Simulation summary

* lithium silver fluoride (LiAgF₂) in P6₃/mmc, (112̄0) face, t_film = 7.3 Å: HSE06@PBE theoretical lowest direct band-gap energy E_dir 3.583 eV
* Nb₅Hf₃C₅N₃ in Amm2: PET-MAD-S 1.6 (machine-learned potential) elastic Debye temperature θD 568.5 K
* hafnium tantalum selenide (HfTaSe₄), Cl substituting for Se (next to 1 Hf and 2 Ta) in a sheet, doped with 6.25% chlorine, biaxially strained in-plane by -3%: DFT-PBE WF 4.7 eV
* zircon-type lanthanum vanadate, (110) face, t_film = 10.5 Å: DFT-HSE06 ionization potential 8.2 eV
* BeGePAs in R3m: DFT (LDA) average DOS within approximately ±0.4 eV of the Fermi level 0.084 states/eV per atom
* ordered Sn₀.₃₇₅Si₀.₁₂₅Ge₀.₅ in P3m1, neutral Sn vacancy (site 3 of 3), supercell size: 32 atoms: DFT (LDA) average DOS within approximately ±0.4 eV of the Fermi level 0.269 states/eV per atom
* ordered Hf₀.₅Ti₀.₅Si in Pmc2₁, Zr substituting for Ti, 12.5% Zr doping: DFT-PBE a-axis length 3.728 angstrom, b-axis length 5.166 angstrom, lattice parameter c 6.782 angstrom, mean dopant-site bond length (CN = 7) 2.756 angstrom, lattice volume change on a per-atom basis 1.079 %
* lithium mercury iodide (Li₂HgI₄) in P4̄2m, neutral I vacancy, 28-atom cell, chemical potentials of the pure elements: DFT-PBE ΔEf 1.9 eV
* platinum telluride (PtTe) in R3̄m, Bi substituting for Te, on 1 of 14 sublattice sites: DFT-r2SCAN (remark: doubtful: it includes the strain energy of another functional's geometry) substitutional energy 0.4 eV
* PdNiIn₃ intermetallic in P3m1, (112̄0) face, t_film = 6.7 Å: DFT-PBEsol average nearest-neighbor distance 2.649 angstrom, vertical distance between the film's topmost and bottommost nuclei 4.684 angstrom, minimum nearest-neighbour distance 2.539 angstrom
* PtInGa intermetallic in F4̄3m, Pb substituting for Ga, on 1 of 8 sublattice sites: DFT-PBEsol average DOS within approximately ±0.4 eV of the Fermi level 0.445 states/eV per atom
* IGZO in R3m, (112̄0) face, t_film = 8.3 Å: DFT-HSE06 ionization potential 7.2 eV
* tantalum niobium oxide (TaNbO₅) in Cm, (010) face, t_film = 7.7 Å: vdW-DF-C09 (remark: doubtful: it includes the strain energy of another functional's geometry) surface energy 0.9 J/m2
* NiAl₂ intermetallic in P3̄m1, Zn substituting for Al, on 1 of 18 sublattice sites: DFT-PBEsol substitutional energy 0.4 eV
* CoNiTi2O6 in R3: r²SCAN+rVV10 (remark: not the ground state; doubtful: it includes the strain energy of another functional's geometry) alloy formation enthalpy from the R3̄ parent compounds NiTiO₃ and CoTiO₃ 3.230 meV/atom
* Cu₃Sn intermetallic in P6₃/mmc, Co substituting for Cu, 16.7% Co doping: DFT (LDA) average DOS within approximately ±0.4 eV of the Fermi level 0.530 states/eV per atom
* barium lead titanium oxide (Ba₃PbTi₄O₁₂) in I4mm: PBE0 (remark: doubtful: it includes the strain energy of another functional's geometry) alloy formation enthalpy from the P4mm parent compounds PbTiO₃ and BaTiO₃ 2.711 meV/atom
* ordered Si₀.₅Ge₀.₅ in Cm, neutral Ge vacancy (site 1 of 6), supercell size: 36 atoms: DFT-PBEsol average outward displacement of the defect's nearest neighbors -0.616 angstrom, greatest distance moved by any host atom 2.109 angstrom
* ordered MoS₀.₅SeTe₀.₅ in P3m1: rev-vdW-DF2 a-axis length 3.325 angstrom, lattice parameter c 13.08 angstrom
* MoFeP in Pnma, (100) surface, 11.8 Å film: DFT-PBE (remark: doubtful) surface energy 3.0 J/m2
* BaMnAu₂ intermetallic in P4/mmm, (110) face, t_film = 4.9 Å: RPBE average DOS within approximately ±0.2 eV of the Fermi level 0.507 states/eV per atom, spin polarization ratio near the Fermi energy -28.92 %, largest local magnetic moment (spin contribution) 4.117 μB
* W₂NbCN₂ in C2, (100) face, t_film = 6.1 Å: DFT-r2SCAN surface energy 3.3 J/m2
* Zr₃Al intermetallic in Pm3̄m, (111) face, t_film = 10.1 Å: DFT-PBE average nearest-neighbor distance 3.013 angstrom, vertical distance between the film's topmost and bottommost nuclei 7.550 angstrom, minimum nearest-neighbour distance 2.981 angstrom
* face-centered cubic zirconium, (001) face, t_film = 11.2 Å: MS2 theoretical band-gap energy 0.0 eV; vs measured: bulk Zr (P63/mmc): band gap 0 eV (a metal, no gap)